Calculated properties

SrLiSeF (P4/nmm) by DFT (PBEsol) -> calculated smallest direct gap 3.108 eV
tetragonal Ba$_3$PbS$_4$ (P4/mmm) by PET-OMat-S (machine-learned potential) -> energy of formation -1.69 eV/atom
trigonal NbW$_3$Se$_7$Te (P3m1), uniaxial strain ε = -3% along [1$\bar{1}$00] by HSE06+D3(BJ) -> volume 19.4 Å³/atom
cubic Pd$_3$Al (Pm$\bar{3}$m), in the unit cell of Pd$_3$Sn by PET-OMAD-S (machine-learned potential) -> bulk modulus 116 GPa
tetragonal ordered Mg$_{0.5}$Cd$_{0.5}$Ag (P4/mmm) by hybrid DFT (HSE06) -> volume 18.8 Å³/atom; vs experimental value: Mg0.5Cd0.5Ag (Fm-3m): volume 18.29 Å³/atom (diffraction)
rhombohedral CaRuPb$_2$O$_6$ (R$\bar{3}$), uniaxially strained by +4.5% along [1$\bar{1}$00], zero transverse strain by r2SCAN+rVV10 -> net moment 0.20 μB/atom
Ge2Sn3S6Se4 (P3m1) by r2SCAN+D3(BJ) -> energy of formation -0.39 eV/atom
Na2AuGaF6 (C2/m), +0.5% biaxial strain in the (100) plane by HSE06+BSE -> binding energy of the lowest direct exciton 3.169 eV
MgMnF6 (P312) by SCAN -> net moment 0.38 μB/atom
tetragonal Fe$_2$CoNi (P4/mmm), biaxially strained by -4.5% in the (110) plane by DFT (r2SCAN) -> density of states within about 0.2 eV of the Fermi level 0.810 states/eV per atom, mean Fermi velocity 3.153 10⁵ m/s, spin polarisation near the Fermi level -68.63 %, largest spin moment on one atom 2.857 μB
La2O3-type uranium sesquinitride by DFT (LDA) -> net moment 0.51 μB/atom
monoclinic Cu$_3$Ag$_3$Sn$_2$In$_2$ (Pm) by hybrid DFT (HSE06) -> volume 19.1 Å³/atom
triclinic C$_6$H$_{12}$S$_2$ (P$\bar{1}$), at 1.5 GPa by HSE06+D3 -> calculated smallest direct gap 3.344 eV
orthorhombic C$_6$H$_3$I$_3$ (P2$_1$2$_1$2$_1$), at 6 GPa by mTASK -> mean electron mass 0.96 m_e
tetragonal FeIrPdMn (I$\bar{4}$m2) by DFT (PBEsol) -> net moment 0.00 μB/atom
trigonal Ca$_3$SeTe$_2$ (P$\bar{3}$m1) by DFT (r2SCAN) -> mean electron mass 0.38 m_e